{"compound": "BaZnIn3", "space_group": "I-4m2", "method": "HISS", "DOS within ~0.2 eV of E_F [states/eV per atom]": 0.269, "modulus of rigidity (Hill average) [GPa]": 21.52, "Hill-averaged Young's modulus [GPa]": 55.30, "elastic constant C11 [GPa]": 70.10, "elastic constant C12 [GPa]": 21.64, "elastic constant C13 [GPa]": 31.17}
{"compound": "Cr-Zn-Al compound CrZnAl₂", "space_group": "No. 119", "method": "HISS", "remark": "doubtful: a missing or small moment may come from starting with too little spin, or none", "lowest Γ-point phonon frequency excluding acoustic modes (imaginary reported as negative) [cm-1]": 196.9}
{"compound": "hafnium niobium nitride (Hf₃NbN₃)", "space_group": "No. 160", "method": "optB86b-vdW", "remark": "doubtful: it includes the strain energy of another functional's geometry", "heat of formation [eV/atom]": -1.5}
{"compound": "BiSbAlS4Br", "space_group": "Cm", "method": "MACE-MPA-0+D3(BJ) (machine-learned potential)", "volume per atom [Å³/atom]": 23}
{"compound": "Ir-Cu-Al compound IrCuAl₃", "space_group": "No. 107", "method": "rev-vdW-DF2", "DOS within ~0.2 eV of E_F [states/eV per atom]": 0.351}
{"compound": "La-Cu-Sn compound LaCu₂Sn₃", "space_group": "No. 191", "system": "fixed LaCu₂Ga₃ cell", "method": "HSEsol", "DOS within ~0.2 eV of E_F [states/eV per atom]": 0.196}
{"compound": "thallium vanadium fluoride (Tl₂VF₆)", "space_group": "No. 225", "system": "uniaxial [111] strain of -0.8%", "method": "optB88-vdW", "magnetic moment per atom [μB per atom]": 0.1}
{"compound": "carbon dioxide", "space_group": "No. 166", "method": "PBEsol+D3(BJ)", "volume per atom [Å³/atom]": 13, "experimental value": "CO2 (Pa-3): volume 14.82 Å³/atom (150 K, diffraction)"}
{"compound": "Cr-Mn-Al compound Cr₂Mn₃Al", "space_group": "No. 123", "method": "DFT-HSE06", "volume per atom [Å³/atom]": 11}
{"compound": "Rb2PN5", "space_group": "Fmmm", "method": "DFT-PBEsol", "effective mass of electrons [m_0]": 1.05}
{"compound": "rhodium zinc germanide (Rh₄ZnGe₂)", "space_group": "No. 123", "method": "HSE03+SOC", "calculated bandgap energy [eV]": 0.0}
{"compound": "Ca4PNBr2", "space_group": "P2/m", "method": "mBEEF", "heat of formation [eV/atom]": -1.6}
{"compound": "Nb-Ru-Pt-Al compound NbRuPtAl", "space_group": "No. 119", "method": "DFT-HSE06", "calculated bandgap energy [eV]": 0.0}
{"compound": "K3GeSe3", "space_group": "C2/m", "system": "-3.6% biaxial strain in the (010) plane", "method": "DFT-PBEsol", "strain energy [meV atom⁻¹]": 11.87, "mean in-plane stress (negative in compression) [GPa]": -1.825}
{"compound": "Cr2Fe", "space_group": "Cmcm", "method": "DFT-PBEsol", "speed of sound (longitudinal, polycrystalline) [km/s]": 6.894, "shear sound speed (polycrystalline) [km/s]": 3.535, "Θ_D (elastic) [K]": 530.5}
{"compound": "Ti-Nb-Co compound Ti₄NbCo", "space_group": "No. 123", "system": "+2.25% shear deformation between [001] and [100]", "method": "HSEsol", "calculated bandgap energy [eV]": 0.0}
{"compound": "zinc-blende gallium antimonide", "system": "P = 4 GPa", "method": "DFT-HSE06", "calculated bandgap energy [eV]": 1.1, "experimental value": "GaSb (zincblende, F-43m) at ambient pressure: band gap 0.75 eV (300 K)"}
{"compound": "ZnAl2O4 spinel", "space_group": "Fd-3m", "system": "-0.75% uniaxial strain along [111]", "method": "r2SCAN+D3(BJ)", "remark": "without LO-TO splitting", "highest optical phonon frequency at Γ [cm-1]": 793, "experimental value": "unstrained ZnAl2O4 (Fd-3m): highest zone-centre phonon 758 cm⁻¹ (single crystal, Raman)"}
{"compound": "Sc5Ga3N8", "space_group": "Pmmm", "method": "evGW@r2SCAN", "calculated smallest valence-to-conduction band gap at the same k-point [eV]": 1.881}
{"compound": "Cu2CdSiTe2S2", "space_group": "Fmm2", "method": "SCAN", "remark": "doubtful: it includes the strain energy of another functional's geometry", "enthalpy of mixing ΔH_mix from the I4̄2m end members Cu₂CdSiS₄ and Cu₂CdSiTe₄ [meV atom⁻¹]": 56.16}
{"compound": "Sc₂GeSe₄", "space_group": "No. 166", "method": "r2SCAN+D3(BJ)", "volume per atom [Å³/atom]": 26}
{"compound": "chromium boride (CrB₃)", "space_group": "No. 166", "method": "DFT-PBEsol", "volume per atom [Å³/atom]": 8}
{"compound": "KGaF3", "space_group": "P-1", "method": "PET-MAD-S 1.6 (machine-learned potential)", "modulus of rigidity (Hill average) [GPa]": 11.99, "Hill-averaged Young's modulus [GPa]": 30.89, "maximum zone-centre phonon frequency ω_max of the modelled cell [cm-1]": 583.9, "Poisson's ratio ν_H in the Hill approximation": 0.288, "speed of sound (longitudinal, polycrystalline) [km/s]": 3.560, "shear sound speed (polycrystalline) [km/s]": 1.942}
{"compound": "indium aluminum sulfide (InAlS₃)", "space_group": "No. 160", "system": "biaxial ε_∥ = +2.25%, (0001) plane", "method": "DFT (LDA)", "volume per atom [Å³/atom]": 21}
{"compound": "Cs₃HF₂", "space_group": "No. 164", "method": "MS0", "volume per atom [Å³/atom]": 29}
{"compound": "calcium lanthanum copper arsenide (CaLaCu₂As₂)", "space_group": "No. 164", "method": "DFT-PBEsol", "heat of formation [eV/atom]": -0.9}
{"compound": "niobia", "space_group": "No. 40", "method": "DFT-PBEsol", "density [g/cm3]": 2.777, "mean distance to the closest neighbouring atom [Å]": 1.800, "unit-cell parameter a [Å]": 9.791, "lattice constant b [Å]": 8.039, "c-axis length [Å]": 8.077, "avg. NN distance (Nb) [Å]": 1.770, "experimental value": "Nb2O5 (phase not stated): density 4.47 g/cm³"}
{"compound": "CsRbNa₂SeTe", "space_group": "No. 99", "method": "DFT-PBEsol", "total (electronic + ionic) dielectric constant": 9}
{"compound": "Ta2NbC2Si", "space_group": "I4mm", "method": "PET-MAD-S 1.6 (machine-learned potential)", "lowest Γ-point phonon frequency excluding acoustic modes (imaginary reported as negative) [cm-1]": 81.96}
{"compound": "ordered Rb₀.₅K₁.₅Se", "space_group": "No. 115", "method": "DFT (LDA)", "volume per atom [Å³/atom]": 35}
{"compound": "WTi₂S₂Se₄", "space_group": "No. 8", "method": "rVV10", "volume per atom [Å³/atom]": 21}
{"compound": "Y-Ru-Ni compound Y₃Ru₂Ni", "space_group": "No. 123", "system": "biaxial ε_∥ = +2%, (110) plane", "method": "DFT (LDA)", "volume per atom [Å³/atom]": 19}